Calculated properties

crystal	space group	theory	remark	result	measured
C8H16O6S4Sn	C2/c	r²SCAN+rVV10	-	average QTAIM charge of Sn 2.22 e; average QTAIM charge of H 0.11 e; average QTAIM charge of C 0.29 e; average QTAIM charge of O -1.27 e; average QTAIM charge of S 0.34 e	-
MgPtAl2	Cmcm	r²SCAN	metallic, and in good metals electrons carry most of the heat	ratio of bulk modulus to shear modulus 2.23; longitudinal speed of sound 5.05 km/s; shear wave velocity 2.68 km/s; average speed of sound 2.99 km/s; ΘD 345 K; minimum lattice thermal conductivity 0.87 W/(m·K)	-
NpIr2B2C	I4/mmm	r²SCAN	-	ΔEf -0.60 eV/atom	-
Li2LaPuSe4	P2/m	r²SCAN+rVV10	-	electron effective mass along b 7.2 m0; effective electron mass at 11° to the [10−1] direction 17 m0	-
Sc3Zn2Si3	Cmcm	r²SCAN	-	average QTAIM atomic volume of Sc 12.0 Å³; average QTAIM atomic volume of Zn 16.4 Å³; average QTAIM atomic volume of Si 22.3 Å³	-
Zr5Ru6Al	Immm	r²SCAN	-	atomic volume 16.7 A^3/atom	-
CaCu2GaAl	Imm2	r²SCAN	-	real part of the dielectric function at 633 nm -12; imaginary relative permittivity (2nk) at 633 nm 9.6	-
NiSc2NpO8	C2/m	r²SCAN+U	-	neptunium 5f occupation number per atom 3.5; Np 5f-band center vs. VBM (occupied states) -2.66 eV; oxygen 2p occupation number per atom 4.7; O 2p-band center vs. VBM (occupied states) -2.57 eV	-
Fr2PuCl6	P-3m1	r²SCAN+rVV10	-	atomic volume 32.5 A^3/atom	-
BaAg3Cd2	P6/mmm	r²SCAN	-	average QTAIM atomic volume of Ba 28.5 Å³; average QTAIM atomic volume of Ag 24.0 Å³; average QTAIM atomic volume of Cd 22.0 Å³	-
Y7Fe4C9	C2/m	r²SCAN	-	maximum integrated spin magnetization within an atomic sphere 1.72 Bohr magnetons	-
Sr2Pt4SnSb3	P-4m2	r²SCAN	-	total DOS at the Fermi energy calculated with SOC 0.45 per eV per atom	-
α-triphosphorus pentanitride	C2/c	r²SCAN	-	bulk elastic modulus 153 GPa	P3N5 (Imm2): bulk modulus 116 GPa (powder, synchrotron XRD in a diamond anvil cell to 32.6 GPa)
Pd2SnP	Pnma	r²SCAN	-	interband part of Im ε(ω) at a photon energy of 3 eV 11; interband part of Im ε(ω) at a photon energy of 5 eV 7.2	-
HgVAsO6	P312	r²SCAN	-	mercury 5d occupation number per atom 9.9; Hg 5d-band center vs. VBM (occupied states) -4.70 eV; vanadium 3d occupation number per atom 2.8; V 3d-band center vs. VBM (occupied states) -3.85 eV; arsenic 4s occupation number per atom 0.6; As 4s-band center vs. VBM (occupied states) -9.52 eV	-
Be2MnF6	C2/c	r²SCAN+U	-	Mn local moment 4.19 Bohr magnetons	-
BaPd4Ga8	I4/mmm	r²SCAN	-	Fermi-level density of states 0.31 per eV per atom	-
CuCrF6	R-3	r²SCAN+U	-	effective DOS Nv (T = 300 K) 3.4e+20 cm⁻³; splitting between the top valence band and the next same-spin band 0.00 eV; depth of the opposite-spin valence-band top below the VBM 1.45 eV	-
BaAu2Sn	R-3m	r²SCAN	-	hyperbolic bandwidth 0.29 eV; mean imaginary part of the interband dielectric function from 800 to 2500 nm 27	-
C38H34Br2P2Pd	P-1	r²SCAN+rVV10	-	distance to the convex hull 151 meV atom⁻¹; cohesive energy (E_coh) 5.05 eV/atom; density 1.71 g/cm^3	-
C12H16N2O4	P-1	r²SCAN+SOC	-	r2SCAN Eg w/ SOC 1.90 eV	-
Tl3YbCl6	P2_1/c	r²SCAN+rVV10	-	distance to the convex hull 0.0 meV atom⁻¹; cohesive energy (E_coh) 3.43 eV/atom; density 5.54 g/cm^3; E_form (SOC) -1.669 eV/atom	-
LaPtGa2Ge	I4mm	r²SCAN	-	modulus of elasticity in shear 46.1 GPa; tensile modulus 119 GPa; Poisson's ratio (μ) 0.29; density 9.00 g/cm^3; bulk modulus under hydrostatic loading 96.8 GPa; universal anisotropy 0.04	-
Ca3Ag2In4	C2/m	r²SCAN	-	real part of the dielectric function at 633 nm -12; imaginary relative permittivity (2nk) at 633 nm 25	-